La2HfSn2 (space group Immm) by DFT-PBEsol (remark: without LO-TO splitting) -> highest optical phonon frequency at Γ 173 cm^-1
AlIn5As4Sb2 (space group Pmm2, #25) by PET-OMat-S (machine-learned potential) (remark: without LO-TO splitting) -> highest optical phonon frequency at Γ 303 cm^-1
Pt4RhSc5 (space group P4/mmm, #123) by PET-OMAD-S (machine-learned potential) (remark: without LO-TO splitting) -> highest optical phonon frequency at Γ 287 cm^-1
CO2 (carbon dioxide) (space group P42/mnm, #136), under an applied pressure of 1.5 GPa by r²SCAN+D3(BJ) (remark: without LO-TO splitting) -> highest optical phonon frequency at Γ 2373 cm^-1 [experiment: CO2 (alpha-CO2 (cubic), Pa-3): highest zone-centre phonon = 2344 cm⁻¹ (film, 65 K, infrared transmission spectroscopy)]
ReTa4 (space group I4/m, #87) by PET-OMat-S (machine-learned potential) (remark: without LO-TO splitting) -> highest optical phonon frequency at Γ 176 cm^-1
AlCdPd2Sr (space group I-4m2, #119) by DFT-PBEsol (remark: without LO-TO splitting) -> highest optical phonon frequency at Γ 218 cm^-1
AuAlGeSe4 (space group I-4) by DFT-PBEsol (remark: without LO-TO splitting) -> highest optical phonon frequency at Γ 351 cm^-1
Zr6CBi (space group R-3, #148) by SevenNet-0 (machine-learned potential) (remark: without LO-TO splitting) -> highest optical phonon frequency at Γ 494 cm^-1